HSE06 gives the calcium nitride Ca3N2 (P-3m1) a calculated band gap Eg of 2.74 eV. As measured, Ca3N2 (α, anti-bixbyite, Ia-3) has a band gap of 1.55 eV.

r2SCAN0 gives Al3Ga2InAs4Sb2 (Cm) a calculated band gap Eg of 1.73 eV.

r2SCAN predicts that MgCN2 (R-3m) ((11-20)-plane biaxial strain: -1%) (remark: without LO-TO splitting) has a highest Γ-point phonon frequency of 2192 cm-1.

PBEsol predicts that ZnMgSSe (Pmm2) has a cell volume per atom of 22.5 Å³/atom.

PBEsol predicts that HfCu2 intermetallic (P6/mmm) ((0001)-plane biaxial strain: +2.25%) has a lowest zone-centre optic mode frequency (negative when imaginary) of 114.3 cm-1.

DD-r2SCANH predicts that the lithium lutetium niobium oxide LiLu2NbO6 (R3) has a calculated Eg^dir of 6.568 eV.

MACE-MPA-0+D3(BJ) (machine-learned potential) predicts that the indium gallium sulfide InGaS3 (Cmc2_1) (under uniaxial strain of -3% in the [100] direction) has an energy difference ΔE with respect to the unstrained lattice of 6.192 meV/atom and a σ (uniaxial, tension positive) of -3.068 GPa.

r2SCAN gives the lithium silver iodide LiAg3I4 (I-42m) ((001)-plane biaxial strain: +1%) a calculated Eg^dir of 2.409 eV.

PBEsol+SOC gives the manganese platinum oxide MnPtO4 (P-1) a net magnetization of 0.00 μ_B/atom.

PBEsol gives NbV2RuN4 (P3m1) (remark: without LO-TO splitting) a highest Γ-point phonon frequency of 611 cm-1.

PBEsol gives wurtzite MgTe (P63mc) (-1.5% biaxial strain in the (0001) plane) a cell volume per atom of 32.9 Å³/atom. In experiments on unstrained MgTe (P63mc), the volume is 32.42 Å³/atom (diffraction).

r2SCAN gives LuLiSTe (P3m1) a cell volume per atom of 25.6 Å³/atom.

LDA gives HfAgZn2 intermetallic (Fm-3m) a cell volume per atom of 15.2 Å³/atom.

optB88-vdW gives BiSc4Sb3Te4 (I4mm) a density of states within about 0.4 eV of the Fermi energy of 0.525 states/eV per atom.

TASK predicts that W3Te5Se (Cm) has a calculated Eg^dir of 1.256 eV.

PET-OMAD-S (machine-learned potential) gives the yttrium aluminum silicide Y2AlSi2 (Immm) ((001)-plane biaxial strain: -1%) a cell volume per atom of 19.5 Å³/atom. Experimentally, unstrained Y2AlSi2 (Immm) has a volume of 20.17 Å³/atom (diffraction).

r2SCAN gives MgLiTeI (P3m1) a density of 3.856 g/cm^3, an average nearest-neighbor distance of 2.810 Å, a unit-cell parameter a of 4.414 Å, a c lattice constant of 7.295 Å and an average of the 6 shortest interatomic distances from the Li site of 3.080 Å.

HISS gives Ti3InZn2 intermetallic (P4/mmm) a calculated band gap Eg of 0.00 eV.

vdW-DF3-opt1 predicts that Ir2Bi2SeS (P21) has a cell volume per atom of 20.4 Å³/atom.

GAM predicts that pyrochlore Ta2Ca2O7 has a cell volume per atom of 13.3 Å³/atom. Measurements on it find a volume of 12.67 Å³/atom (diffraction).

BEEF-vdW gives 1T-NbTe2 (pressurized to 2 GPa) a cell volume per atom of 26.6 Å³/atom. Measurements on NbTe2 (C2/m) at ambient pressure find a volume of 26.20 Å³/atom (diffraction).

r2SCAN gives V5Fe intermetallic (Cmmm) a cell volume per atom of 12.5 Å³/atom.

r2SCAN predicts that Cu5Sn intermetallic (C2) has a heat of formation of 0.05 eV atom⁻¹.

HSE06 predicts that the rubidium silver iridium fluoride Rb2AgIrF6 (Fm-3m) has a calculated Eg^dir of 3.621 eV.

LAK gives Ca2AsI (R-3m) a calculated band gap Eg of 1.97 eV.

r2SCAN gives Sn2GePb5 (Pm) ((001)-plane biaxial strain: +4.5%) (remark: without LO-TO splitting) a highest Γ-point phonon frequency of 163 cm-1.

vdW-DF3-opt2 gives the barium strontium magnesium phosphide BaSr3Mg2P4 (Cm) a cell volume per atom of 27.4 Å³/atom.

LDA predicts that InVAsF6 (P3) (lattice fixed to that of VInSbF6) has a net magnetization of 0.33 μ_B/atom.

PBEsol predicts that CdSiP2 (I-42d) (+3.6% uniaxial strain along [110]) (remark: without LO-TO splitting) has a highest Γ-point phonon frequency of 472 cm-1.

r2SCAN+D3(BJ)-ATM predicts that the barium strontium calcium sulfide BaSr2CaS4 (P2/m) has a calculated band gap Eg of 2.70 eV.

PBEsol predicts that ScZn2GaAl intermetallic (Imm2) has a lowest zone-centre optic mode frequency (negative when imaginary) of 97.01 cm-1.

r2SCAN predicts that cubic BAs (+3% strain along [001], no Poisson relaxation) has a calculated band gap Eg of 1.17 eV. As measured, unstrained BAs (zincblende, F-43m) has a band gap of 1.82 eV.